Calculated properties

We ran HSE06 hybrid DFT on Hf7N4Ta [P3m1] (biaxial ε∥ = -0.8%, (0001) plane) and found that its volume is 15.0 Å³/atom.

When GaInP2 [P3m1] (biaxial ε∥ = -3%, (0001) plane) is calculated with MACE-MPA-0 (machine-learned potential), the volume is 22.9 Å³/atom.

Experimentally, Bi2S3 (Pnma) has a volume of 25.35 Å³/atom (diffraction). We ran PET-OMAD-S (machine-learned potential) on Bi2S3 [R-3m] and found that its volume is 23.5 Å³/atom.

In experiments on C26H34N4 (P-1) at ambient pressure, the volume is 8.30 Å³/atom (173 K, diffraction). When C26H34N4 [P-1] (under 2 GPa pressure) is calculated with PET-OMat-S+D3(BJ) (machine-learned potential), the volume is 7.1 Å³/atom.